First-principles data

According to r2SCAN+rVV10, W substituting for Ta in ScGe2TaO8 (I-4) (1 in 4) (remark: doubtful) has a theoretical widest DOS gap near the Fermi level E_F of 2.198 eV. At the r2SCAN0 level, the Pb_Sn defect in barium zirconium tin oxide (Ba2ZrSnO6) (#225) (substitution level 1/4) shows a theoretical widest DOS gap near the Fermi level E_F of 5.512 eV and a theoretical energy of the lowest unoccupied state relative to the highest occupied state of 5.512 eV. When undoped BaZr0.5Sn0.5O3 (alloy, Pm-3m) is measured, the band gap is 4.2 eV (UV-vis diffuse reflectance at room temperature). According to HSEsol, the neutral Sb_Sc defect (site 1 of 2) in a sheet of Sc2Bi2Sb2Te9 (supercell of 30 atoms) has a theoretical widest DOS gap near the Fermi level E_F of 1.443 eV and a theoretical energy of the lowest unoccupied state relative to the highest occupied state of 1.443 eV. According to Hartree-Fock, zinc telluride (ZnTe) (#181) has a theoretical widest DOS gap near the Fermi level E_F of 6.744 eV and a theoretical energy of the lowest unoccupied state relative to the highest occupied state of 6.744 eV. In the lab, ZnTe (phase not stated) shows a band gap of 2.26 eV (300 K, direct; zincblende and wurtzite not distinguished). At the N12-SX level, ordered Ga0.6Al0.4P0.2As0.8 (#1) shows a theoretical widest DOS gap near the Fermi level E_F of 2.236 eV and a theoretical energy of the lowest unoccupied state relative to the highest occupied state of 2.236 eV. At the hybrid DFT (HSE06) level, As substituting for O in BeO (P42/mnm) (1 in 16) shows a theoretical widest DOS gap near the Fermi level E_F of 3.350 eV, a theoretical energy of the lowest unoccupied state relative to the highest occupied state of 1.812 eV, a total magnetization of the cell of 1 μB and a maximum atom-resolved spin moment of 0.262 μB. When undoped BeO (wurtzite, P63mc) is measured, the band gap is 10.6 eV. According to hybrid DFT (HSE06), the S_Te defect (site 1 of 5) in Cd5Zn2Se2Te5 (#160) (substitution level 1/15) has a theoretical widest DOS gap near the Fermi level E_F of 1.162 eV and a theoretical energy of the lowest unoccupied state relative to the highest occupied state of 1.162 eV. According to hybrid DFT (HSE06), InAl4As2Sb3 (Cm) has a theoretical widest DOS gap near the Fermi level E_F of 1.510 eV and a theoretical energy of the lowest unoccupied state relative to the highest occupied state of 1.510 eV.